Compound  Space group  System  Theory  Remark  Result  expt.
Rb2ThAu2Se4  C2/m  -  r²SCAN+SOC  -  average volume per atom 30.0 Å3/atom  -
Cu2ZnAl2Se5  Cm  -  PBEsol  -  orientationally averaged effective hole mass (harmonic average) 0.582 m_0; isotropic shear modulus μ (Hill approximation) 28.81 GPa; aggregate Young's modulus Y (VRH) 76.16 GPa; isotropic Poisson ratio (VRH) 0.322; longitudinal acoustic velocity (polycrystalline average) 4.706 km/s  -
La2GaCu3O6  C2/m  -  HSE06  -  crystal density 5.674 g/cm^3; mean nearest-neighbor separation 1.940 Å; a-axis lattice constant 6.132 Å; lattice constant b 10.65 Å; c 6.049 Å; conventional unit cell angle β 110.0 degrees  -
Sr2SiF8  C2/m  +2% uniaxial strain along [001]  LDA  -  E_strained − E_unstrained 2.038 meV per atom; uniaxial stress (tension positive) 2.423 GPa  -
KTaO2  P63/mmc  -  PBEsol  -  calculated VBM–CBM gap 1.01 eV  -
stannite Ag2CoSnS4  -  biaxial ε∥ = -1.6%, (100) plane  HISS  -  average volume per atom 22.7 Å3/atom  -
B3P2Sb  P3m1  biaxial ε∥ = -1%, (0001) plane  PBE0  -  calculated direct band gap 3.164 eV  -
HgCdSe2  Cm  -  HSE06  -  calculated VBM–CBM gap 0.61 eV  -
Nb3CrC4  Pm-3m  biaxial ε∥ = -1%, (001) plane  PET-OMat-S (machine-learned potential)  -  softest optical mode frequency at q = 0 (negative if unstable) 67.77 cm⁻¹  -
TiCoCuAl  Pmmm  -  PBEsol  without LO-TO splitting  maximum zone-center phonon frequency (no LO-TO splitting) 351 cm⁻¹  -
SrCa3Mg2Se6  C2  -  PBEsol  doubtful  CBM effective mass 0.39 m_0  -
CaAt2  P-3m1  -  LDA+SOC  -  calculated VBM–CBM gap 1.94 eV  -
Y4AsP2Se  P2/m  -  HSE06  -  softest optical mode frequency at q = 0 (negative if unstable) 103.3 cm⁻¹  -
RbBrF2  R-3m  -  vdW-DF-cx  -  average volume per atom 26.0 Å3/atom  -
Mg2CaBN3  P63/mmc  biaxial ε∥ = -1.5%, (0001) plane  LAK  -  calculated direct band gap 1.254 eV  -
Ca2LaO3  P-3m1  -  HSE06  -  average volume per atom 14.8 Å3/atom  -
V2IrC  R3m  -  PBEsol  -  average volume per atom 11.2 Å3/atom  -
Al (aluminum)  R-3m  -  HSE06  -  average volume per atom 16.3 Å3/atom  Al (Fm-3m): volume 16.41 Å³/atom (diffraction)
AlInSe2  Cm  -  PET-OMAD-S (machine-learned potential)  -  average volume per atom 22.5 Å3/atom  -
CdHgSb4S8  C2/m  -  r²SCAN+D3(BJ)  -  CBM effective mass 0.31 m_0  -
Cs2ZnCl2Br2  I4/mmm  -  WC  without LO-TO splitting  maximum zone-center phonon frequency (no LO-TO splitting) 186 cm⁻¹  -
TaRu2In  Fm-3m  -  HSE06  without LO-TO splitting  maximum zone-center phonon frequency (no LO-TO splitting) 241 cm⁻¹  -
CuNiGaAl  P4mm  -  SCAN  -  average volume per atom 12.2 Å3/atom  -
Y2AgSn  Fm-3m  -  vdW-DF-cx  -  B0 75 GPa  -
CrMoPt8  P4/m  -  PBEsol  without LO-TO splitting  maximum zone-center phonon frequency (no LO-TO splitting) 212 cm⁻¹  -
Si4GeSn3  Cm  -  PBEsol  -  formation energy per atom 0.13 eV/atom  -
ScGaN2  P2/m  -  HSE06  -  calculated VBM–CBM gap 2.45 eV  -
Ta3GaC2  P63/mmc  -  PBEsol  -  B0 244 GPa  -
CaTiNbIr2  I-4m2  -  PBEsol  -  average volume per atom 19.6 Å3/atom  -
ZnO (zinc oxide)  I4cm  biaxial ε∥ = -3%, (110) plane  DD-r²SCANH  -  calculated direct band gap 3.367 eV  unstrained ZnO (wurtzite, P63mc): band gap 3.37 eV
Ga2AlN2As  P3m1  pressure: 6 GPa  r²SCAN+SOC  -  average volume per atom 13.7 Å3/atom  -
AgTlGeBr6  P312  -  HSE06  -  softest optical mode frequency at q = 0 (negative if unstable) 10.59 cm⁻¹  -